compound	space group	system	experiment	functional	remark	result
F3Na3O3Te	R3	P = 6 GPa	-	RS-DDH	-	theoretical E_gap 7.2 eV
AgNaRb2Se4Ti	C222	-	-	PET-MAD-S 1.6 (machine-learned potential)	-	atomic volume 31 Å³ per atom
Ge2LaMgPt	I-4m2	using the SrMgPtGe2 cell parameters	-	r2SCAN	-	D(E) averaged from about 0.2 eV below to about 0.2 eV above EF 0.263 states/eV per atom; intraband plasma frequency ωp (isotropic average) 3.907 eV; intraband plasma energy for polarisation parallel to the basal plane 4.037 eV; Drude plasma energy ħω_p along the c axis 3.634 eV; (ρλ)_avg over directions 22.23 10⁻¹⁶ Ω m²; in-plane ρ0 × λ (⊥ c) 22.08 10⁻¹⁶ Ω m²
PtIn2	Fm-3m	+2.25% uniaxial strain along [110]	unstrained PtIn2 (Fm-3m): volume 21.48 Å³/atom (diffraction)	WC	-	atomic volume 22 Å³ per atom
FrInO2	I-42d	+1% strain applied along the [100] axis	-	r2SCAN	-	static dielectric constant ε0 13
ordered In0.5Al0.25Ga0.25Se	C2	-	-	PBEsol	-	E_form -0.5 eV atom⁻¹
GaGeKS2Se2	C2	-	-	HISS	-	atomic volume 28 Å³ per atom
WVGeSi3	Amm2	-	-	PBEsol	-	electron-phonon resistivity at 300 K 15 μΩ-cm
CuGdGe2Mn	I-4m2	-3.6% (100) biaxial strain, out-of-plane dimension fixed	-	PBEsol+U	-	D(E) averaged from about 0.2 eV below to about 0.2 eV above EF 0.529 states/eV per atom; spin polarization near EF -23.40 %; largest local magnetic moment (spin contribution) 6.958 μB
Sc4Se3Si	I4/mmm	+2% strain applied along the [100] axis	-	PET-OMAD-S (machine-learned potential)	-	min. optical phonon freq. at Γ (imag. as negative) 89.04 cm⁻¹
ordered Mg0.25Cd0.75Te	P-43m	-	-	PBEsol	-	E_form -0.5 eV atom⁻¹
As2BaTl2	R-3m	-	-	MACE-MPA-0 (machine-learned potential)	-	E_form -0.4 eV atom⁻¹
O4RhScZn	Imma	-0.75% biaxial strain parallel to (100)	-	HISS	-	theoretical smallest direct gap 3.780 eV
V4CrFe	P4/mmm	-	-	PET-OMAD-S (machine-learned potential)	-	atomic volume 12 Å³ per atom
Ge4MnTi7	C2/m	-	-	PET-OMat-S (machine-learned potential)	-	E_form -0.6 eV atom⁻¹
ordered Sn0.25Ge0.125Si0.625	P3m1	-	-	OFR2	-	D(E) averaged from about 0.2 eV below to about 0.2 eV above EF 0.077 states/eV per atom
CoCuPt	Imm2	-	-	r2SCAN	-	net magnetization 0.8 μ_B/atom
CdHgSe2	P4/mmm	-	-	vdW-DF-cx	-	theoretical E_gap 0.0 eV
ordered Mo0.5W1.5Ta	Cmm2	-	-	PBEsol	-	D(E) averaged from about 0.2 eV below to about 0.2 eV above EF 0.507 states/eV per atom; shear modulus (VRH average) 109.7 GPa; isotropic Young's modulus in the Voigt–Reuss–Hill (VRH) scheme 290.1 GPa; intraband plasma frequency ωp (isotropic average) 6.493 eV; (ρλ)_avg over directions 9.382 10⁻¹⁶ Ω m²; Poisson's ratio (Hill) 0.322
C2NaPdRb	P3m1	-	-	PBEsol	doubtful	⟨ε∞⟩ 6.377; n∞ (orientational average) 2.525
F6ScY	Fm-3m	-	-	r2SCAN	-	min. optical phonon freq. at Γ (imag. as negative) 12.62 cm⁻¹; ⟨ε∞⟩ 1.994; n∞ (orientational average) 1.412; Δn (ne − no) 0.000
AlNbRu2	Fm-3m	+1.6% strain applied along the [001] axis	-	r2SCAN	-	D(E) averaged from about 0.2 eV below to about 0.2 eV above EF 0.044 states/eV per atom; elastic strain energy 4.063 meV atom⁻¹; uniaxial stress (+ tensile, − compressive) 5.531 GPa
CuPt4Ta3	Pmmm	using the Ta3Ru4Cu cell parameters	-	r2SCAN	-	mean nearest-neighbour distance 2.607 Å; mean radius of the first coordination shell around the platinum site 2.862 Å
AlCo2Ge2	P-3m1	+1% biaxial strain parallel to (0001)	-	WC	-	D(E) averaged from about 0.2 eV below to about 0.2 eV above EF 0.367 states/eV per atom
Mg2ZnCdPt2O8	Imm2	-	-	PBEsol	-	effective mass of electrons 0.47 m_e
HfS4Sr2	Pbam	-	-	GW (G₀W₀@HSE06)	-	theoretical smallest direct gap 2.930 eV
α-O3SiSr	-	-0.8% biaxial strain parallel to (100)	-	rigid-ion Morse (force field)	-	min. optical phonon freq. at Γ (imag. as negative) 67.15 cm⁻¹
brownmillerite Sr2In2O5	Ima2	-1.2% biaxial strain in the (100) plane	-	PBEsol	-	theoretical smallest direct gap 0.949 eV
AlBN2	Pmn21	-1.5% biaxial strain in the (001) plane, other dimensions held	-	GLLB-SC	-	theoretical smallest direct gap 7.336 eV
Bi2Cl2STe	P3m1	-	-	optPBE-vdW	without LO-TO splitting	highest Γ-point phonon frequency 238 cm⁻¹
B3Mo	R-3m	+1.6% biaxial strain parallel to (0001)	-	CHGNet 0.3.0 (machine-learned potential)	-	elastic strain energy 4.789 meV atom⁻¹; mean in-plane stress (negative in compression) 5.139 GPa
AgPd2Sn	P4mm	-	-	PBEsol	without LO-TO splitting	highest Γ-point phonon frequency 182 cm⁻¹